[PBEsol] Bi2 Pb1 Te2 (#164): enthalpy of formation = -0.2 eV/atom
[r2SCAN] In2 Mg3 N1 (#166): mass per unit volume = 4.65 g/cm³, energy relative to competing phases = 39 meV atom⁻¹, atomization energy per atom = 2.87 eV/atom, total density of states (TDOS) at E_F = 0.26 per eV per atom
[r2SCAN] Ge(SH)2 (P21): enthalpy of formation = -0.2 eV/atom
[PBEsol] K1 Mg1 Na1 O4 Ti1 (#82): magnetic moment = 0.0 μB per atom
[LDA] Be4 Cu1 V1 (#156): cell volume per atom = 9 A^3/atom
[r2SCAN] Ga3 Sn1 Sr1 (#107): ω_max(Γ) without LO-TO splitting = 195 cm⁻¹, lowest optic-mode frequency ω_opt,min = 50 cm⁻¹, Sr vibrational wavenumber (in phase with its own images) = 75 cm⁻¹
[r2SCAN+rVV10] Cs1 F4 H3 Sn1 (#2), nonmagnetic calculation: mass per unit volume = 4.00 g/cm³, atomization energy per atom = 3.44 eV/atom
[HSE06] Au2Se (R-3m): theoretical band gap = 1.9 eV
[r2SCAN] YCoBC (P4/nmm): maximum local magnetic moment = 1.27 μB, magnetization = 0.00 T, Fermi-level spin polarization magnitude = 0.0 %, energy change from FM to the most stable non-FM ordering = -14.4 meV per magnetic atom
[PBEsol] MoAlB MAB phase (#63): magnetic moment = 0.0 μB per atom
[HSE06] As2 Cu3 K1 Li2 (#166): theoretical lowest direct bandgap = 0.81 eV
[HSE06] Cs2 Ge3 O9 Ti1 (#188): theoretical lowest direct bandgap = 4.78 eV
[r2SCAN] O6 Sc1 Sr2 Ta1 (#12): magnetic moment = 0.0 μB per atom
[r2SCAN] Al6 Au1 Dy2 Si4 (#166) (remark: 4f levels left out): theoretical band gap = 0.0 eV
[r2SCAN+rVV10] CaBiI (C2/m): magnetic moment = 0.0 μB per atom
[r2SCAN] Ir2 La3 Rh1 Sn3 (#189): mass per unit volume = 10.09 g/cm³, energy relative to competing phases = 0 meV atom⁻¹, atomization energy per atom = 5.46 eV/atom, total density of states (TDOS) at E_F = 0.73 per eV per atom
[HSE06] Ag1 Au3 Se2 (#166): theoretical lowest direct bandgap = 1.92 eV, theoretical band gap with SOC = 1.40 eV
[at 1064 nm, PBE carried to HSE06's gap by Miller's rule] KGaS2 (I-42d), wavelength: 1064: maximum phase-matched effective nonlinear coefficient at 1064 nm = 0.00 pm/V, phase-matched figure of merit d_eff²/n³ at 1064 nm = 0.00 pm²/V², Kurtz–Perry effective NLO coefficient d_KP at a fundamental wavelength of 1064 nm = 10.57 pm/V, maximum SHG coefficient d for parallel pump and harmonic polarizations at 1064 nm = 14.44 pm/V
[r2SCAN] Li1 Mn1 S2 (#141): r.m.s. velocity on the Fermi surface = 7.18 10⁵ m/s, majority-spin plasma frequency squared minus minority-spin plasma frequency squared = 12.6 eV²
[r2SCAN] Na2HfF6 (P21/c) (remark: without LO-TO splitting): highest Γ-point phonon frequency = 563 cm⁻¹
[r2SCAN, of the electrons alone, at long wavelengths] Ba2 La1 O6 Sb1 (#148): refr. index = 2.003, birefringence = 0.022
[PBEsol] Ag4 Al1 O2 Pt1 (#164): ω_log = 13.5 meV, λ⟨ω²⟩ = 69 meV²
[r2SCAN] NaWO3 (Pm-3m): cell volume per atom = 12 A^3/atom; vs experimental value: volume = 11.50 Å³/atom (diffraction)
[the Bethe-Salpeter equation (on r2SCAN's bands)] Ag1 K1 O1 (#67): Bethe-Salpeter binding energy E_b of the first singlet exciton = 0.472 eV, exciton singlet–triplet splitting = 195.1 meV